Li3SrSiO3N in P-1 | r2SCAN | E_f -2.2 eV per atom
TlInSeS in R3m | r2SCAN+rVV10 | E_f -0.7 eV per atom
intermetallic RuGa2 in Fddd | HSE06 | E_f -0.6 eV per atom; vs lab value: formation enthalpy -123 kJ/mol, or -0.4249 eV/atom (powder, high-temperature direct synthesis calorimetry)
IrAsTe in P213 | r2SCAN+rVV10 | E_f -0.5 eV per atom
elpasolite Cs2KCrF6 | r2SCAN+U | E_f -3.2 eV per atom
Zr6Pb3C4 (zirconium lead carbide) in P-6m2 | r2SCAN | E_f -0.8 eV per atom
Cs2Sn2O3 (cesium tin oxide) in R-3m | r2SCAN | E_f -1.6 eV per atom
intermetallic TaWCoBi in Cmcm | r2SCAN | E_f 0.0 eV per atom
cubic CdO2 in Pa-3 | r2SCANh | E_f -0.7 eV per atom
Ba4Sr3Y5Al3SiO18N2 in Pm | r2SCAN | E_f -3.2 eV per atom
GeSiB6 in Imma | r2SCAN | E_f 0.0 eV per atom
BiSbO2S in C2/m | r2SCAN | E_f -1.0 eV per atom